{"compound": "CdZn4Te5", "space_group": "R3m, no. 160", "method": "DFT-HSE06", "calculated smallest direct gap [eV]": 1.851}
{"compound": "KNa4Br5", "space_group": "R-3m, no. 166", "method": "DFT (LDA)", "calculated smallest direct gap [eV]": 4.075}
{"compound": "2H-copper aluminum dioxide", "space_group": "P63/mmc, no. 194", "method": "DD-RSH-CAM", "calculated smallest direct gap [eV]": 5.092}
{"compound": "SnSi3", "space_group": "P-4m2, no. 115", "system": "+1.5% [100] uniaxial strain", "method": "revM11", "calculated smallest direct gap [eV]": 4.726}
{"compound": "Zn3SSeTe", "space_group": "Cm", "method": "DFT (LDA)", "calculated smallest direct gap [eV]": 1.067}
{"compound": "gamma-indium(II) selenide", "system": "under biaxial strain of -3% in the (0001) plane", "method": "BEEF-vdW", "calculated smallest direct gap [eV]": 0.992, "experimental value": "unstrained InSe (rhombohedral, R3m): smallest direct gap = 1.35 eV"}
{"compound": "Li2TeS3", "space_group": "Cc, no. 9", "method": "rev-vdW-DF2", "calculated smallest direct gap [eV]": 1.513, "experimental value": "Li2TeS3 (P21/c): band gap = 1.95 eV (powder, diffuse reflectance)"}
{"compound": "rhombohedral tetraaluminium tricarbide", "system": "uniaxially strained by -4.5% along [1-100], zero transverse strain", "method": "DFT-HSE06", "calculated smallest direct gap [eV]": 2.806}
{"compound": "In4Ga3P3As4", "space_group": "R3m, no. 160", "system": "-3% [0001] uniaxial strain", "method": "TASK", "calculated smallest direct gap [eV]": 0.939}
{"compound": "InAlPAs", "space_group": "Pmm2, no. 25", "system": "under biaxial strain of -2.4% in the (010) plane", "method": "DFT (LDA)", "calculated smallest direct gap [eV]": 0.991}
{"compound": "HfSn4S10", "space_group": "C2/m, no. 12", "method": "DFT-HSE06", "calculated smallest direct gap [eV]": 2.083}
{"compound": "BaSrScNbO6", "space_group": "Cm, no. 8", "method": "r²SCAN+D3(BJ)-ATM", "calculated smallest direct gap [eV]": 3.404}
{"compound": "cesium hexabromotellurate(IV)", "space_group": "I4/mmm, no. 139", "method": "GLLB-SC", "calculated smallest direct gap [eV]": 3.715}
{"compound": "Ba2Sr2P2O", "space_group": "I4/mmm, no. 139", "system": "under biaxial strain of +1% in the (001) plane", "method": "DFT-HSE06", "calculated smallest direct gap [eV]": 1.282, "energy relative to the unstrained cell [meV/atom]": 2.021, "mean in-plane stress, positive in tension [GPa]": 1.119}
{"compound": "In5P2As2Sb", "space_group": "Cm, no. 8", "system": "uniaxially strained by +1.6% along [100], zero transverse strain", "method": "r²SCAN+D3(BJ)-ATM", "remark": "doubtful: the gap is so narrow that the bands may be crossed or inverted", "calculated smallest direct gap [eV]": 0.090}
{"compound": "Sr2AgAs", "space_group": "R-3m, no. 166", "method": "DFT-HSE06", "calculated smallest direct gap [eV]": 1.154}